r2SCAN meta-GGA predicts that a (100) slab of tetragonal Al1 Ca6 Zn1 (I4/mmm) (5.3 Å thick film) has an average nearest-neighbour interatomic distance of 3.254 Å, a film thickness (nucleus to nucleus) of 2.708 Å and a shortest nearest-neighbor distance of 3.046 Å.

PET-OMat-S (machine-learned potential) gives the point defect P_N in hexagonal Ga1 Hf3 N2 (P63/mmc) (substitution level 1/16) a substitution energy E_sub of 2.97 eV.

PBEsol+DMFT predicts that a (100) slab of tetragonal As2 Co2 Zr1 (P4/nmm) (7.9 Å thick film) has a largest local d moment surviving at long times in the paramagnet of 0.313 μB, a max. d-shell μ_inst of 1.437 μB and a quasiparticle mass enhancement of 1.361.

DFT (PBEsol) gives the (110) surface of Y3Cu2 (Cmmm) (12.7 Å film) a surface energy γ of 1.31 J/m².

r2SCAN meta-GGA gives the point defect Va_Sn× (site 3 of 6) in trigonal Ge1 Si5 Sn6 (P3m1) (36-atom supercell) a theoretical E_gap (HOMO-LUMO) of 0.000 eV.

HSEsol gives a (110) slab of tetragonal Al1 Ru4 Ti5 (P4/mmm) (4.3 Å thick film) an E_vac − E_F of 4.45 eV.

HSE06 hybrid DFT predicts that tetragonal Ir1 O1 Ti3 (I4/mcm) has a density of states within about 0.4 eV of the Fermi energy of 0.440 states/eV per atom.

r2SCAN meta-GGA predicts that the point defect Ga_Ti× (site 1 of 2) in hexagonal Ga1 Si1 Ti6 (P-6m2) (24-atom supercell) has an average outward displacement of the defect's nearest neighbors of -0.016 Å and a greatest distance moved by any host atom of 0.147 Å.

r2SCAN meta-GGA predicts that the point defect Va_B× in hexagonal B2 Ba1 La1 Pt8 (P6/mmm) (36-atom supercell) has a density of states within about 0.4 eV of the Fermi energy of 0.487 states/eV per atom.

PET-MAD-S 1.6 (machine-learned potential) gives the point defect Ca_Zr (15-fold site) in Mn5Si3-type Zr5Si3 (P63/mcm) (substitution level 1/20) a substitution energy E_sub of 1.50 eV.

DFT (PBEsol) predicts that monoclinic Mg4 Se3 Sn1 Te2 (Cm) has an E_form of -0.84 eV atom⁻¹.

MVS predicts that VPd3 (P63/mmc) has a density of states within about 0.2 eV of the Fermi energy of 0.849 states/eV per atom, a spin polarization near the Fermi level of 62.55 % and a largest local magnetic moment (spin contribution) of 1.425 μB.

PBEsol+D3(BJ) gives the point defect Va_Ca× in trigonal As1 Au1 Ca1 (P31m) (pure-element reservoirs, 27-atom supercell) (remark: doubtful: it includes the strain energy of another functional's geometry) a ΔE_f of 4.59 eV.

DFT (PBEsol) gives the (11-20) surface of TiNbCAs (P-6m2) (4.9 Å film) an average nearest-neighbour interatomic distance of 2.207 Å, a film thickness (nucleus to nucleus) of 3.822 Å and a shortest nearest-neighbor distance of 2.052 Å.

HSE06 hybrid DFT gives a (11-20) slab of rhombohedral Ni1 O6 Pt1 Sr2 (R-3) (5.6 Å thick film) an IP of 6.01 eV.

TM predicts that Ru2Al3Ga (C2) has an average volume per atom of 13.7 Å^3/atom.

HSEsol gives the point defect Zr_La in rhombohedral Ge1 La2 Mg1 O6 (R-3) (substitution level 1/6) a theoretical maximum bandgap in the neighbourhood of the Fermi energy of 4.923 eV, a theoretical E_gap (HOMO-LUMO) of 0.255 eV, a total spin magnetic moment of the cell of 1 μB and a largest local magnetic moment (spin contribution) of 0.651 μB.

r2SCAN meta-GGA gives a neutral O vacancy (site 1 of 4) in Cu2NiSiO5 (C2/m) (36-atom cell) a total spin magnetic moment of the cell of 14 μB and a largest local magnetic moment (spin contribution) of 1.692 μB.

HSE06 hybrid DFT predicts that Ba2HfO4 (I4/mmm) has a theoretical band gap of 4.89 eV.

HSE03 predicts that a (110) slab of tetragonal Ag5 Sc1 Y4 (P4/mmm) (5.0 Å thick film) has a density of states within about 0.2 eV of the Fermi energy of 0.914 states/eV per atom.

r2SCAN meta-GGA gives a (11-20) slab of trigonal Co2 La6 Pd1 (P-31m) (7.0 Å thick film) an E_vac − E_F of 2.67 eV.

WC predicts that tetragonal Pd1 Ta1 (P4/mmm) has a softest optical mode frequency at q = 0 (negative if unstable) of 127.4 cm^-1.

HISS gives the point defect Zn_Si (site 1 of 2) in alpha-Si3N4 (substitution level 1/12) a theoretical maximum bandgap in the neighbourhood of the Fermi energy of 4.687 eV, a theoretical E_gap (HOMO-LUMO) of 1.270 eV, a total spin magnetic moment of the cell of 2 μB and a largest local magnetic moment (spin contribution) of 0.589 μB. When undoped Si3N4 (P31c) is measured, the optical gap is 5.6 eV (powder, diffuse reflectance edge).

SCAN+rVV10 gives a (110) slab of orthorhombic O4 Sn1 Zn2 (Cmmm) (4.8 Å thick film) a theoretical direct gap E_g,dir of 2.125 eV.

r2SCAN+D3(BJ) predicts that a two-dimensional structure of rhombohedral Nb1 Te8 V3 (R-3m) (2L) has a density of states within about 0.2 eV of the Fermi energy of 0.402 states/eV per atom, a spin polarization near the Fermi level of 35.84 % and a largest local magnetic moment (spin contribution) of 1.770 μB.

SevenNet-l3i5 (machine-learned potential) predicts that TaVGe (P-62m) has an average volume per atom of 15.3 Å^3/atom.

LDA+U predicts that VBiO3 (Pnma) has a net spin moment of 0.40 μB per atom.

BEEF-vdW gives a (11-20) slab of trigonal ordered Sr0.5Ca0.5Si2 (P-3m1) (5.9 Å thick film) (remark: doubtful: it includes the strain energy of another functional's geometry) a surface energy γ of 0.77 J/m².

r2SCAN+D3(BJ)-ATM gives a (11-20) slab of rhombohedral ordered Ba2Si0.5Ge0.5 (R-3m) (5.5 Å thick film) an IP of 2.24 eV.

HSE06 hybrid DFT gives a neutral C interstitial in ScCoNiGe2 (I-4m2) (25-atom cell, from the pure elements) (remark: doubtful: it includes the strain energy of another functional's geometry) a ΔE_f of 2.27 eV.

HSE06 hybrid DFT gives In substituting for Ge in Sr2Pt3Al4Ge (P-4m2) (1 in 4) a density of states within about 0.4 eV of the Fermi energy of 0.409 states/eV per atom.

HSE06 hybrid DFT gives the point defect Sr_i× in trigonal Al1 O6 Ru1 Sr1 (P312) (27-atom supercell) (remark: doubtful) a theoretical maximum bandgap in the neighbourhood of the Fermi energy of 0.522 eV.